DFT results

When Sr2HfO4 [Pbam] is calculated with r²SCAN, the ε_s is 22. We ran r²SCAN on sodium tetrachlorozincate (Na2ZnCl4) [Cmmm] and found that its ε_s is 7. We ran GGA-PBEsol on ordered Sc0.25In0.25Ga0.5N [I-4] (in the YInGa2N4 lattice) and found that its ε_s is 13. When silica (SiO2) [P21/c] ((001) plane strained biaxially by -0.8%) is calculated with r²SCAN, the ε_s is 4. In experiments on unstrained SiO2 (amorphous, vitreous silica), the static permittivity is 3.8 (293 K). We ran r²SCAN on TeS [P1] (remark: doubtful: it relaxed to a cell whose proportions differ from the given one's by over 8%) and found that its ε_s is 12. When scheelite-type scandium vanadate [I41/a] ((001) plane strained biaxially by -0.75%) is calculated with r²SCAN, the ε_s is 21. We ran GGA-PBEsol on Ca6S5Te [C2/m] and found that its ε_s is 13. When Li2O [Pnma] (-1.2% biaxial strain in the (001) plane) is calculated with r2SCAN+D3(BJ)-ATM, the ε_s is 11. When Li2O (Fm-3m) is measured, the static permittivity is 8.06 (by infrared reflectivity, on a single crystal). We ran r2SCAN+D3(BJ) on Mg2CdZnO4 [I-42m] (+1.6% biaxial strain in the (001) plane) and found that its ε_s is 7. When AgAlO2 [P63/mmc] (+1.5% biaxial strain in the (11-20) plane) is calculated with r²SCAN, the ε_s is 10. When AuSnAs [R3m] is calculated with GGA-PBEsol (remark: doubtful), the ε_s is 15. We ran r²SCAN on Ge2N2O [Cc] and found that its ε_s is 8. We ran GGA-PBEsol on K2NaH2F [Cm] and found that its ε_s is 21. We ran GGA-PBEsol on spinel cadmium aluminate and found that its ε_s is 10. When Sr2GaNbO6 [Fm-3m] is calculated with GGA-PBEsol, the ε_s is 40. We ran GGA-PBEsol on ordered Ba0.5Sr0.25Ca0.25O [P2/m] and found that its ε_s is 52.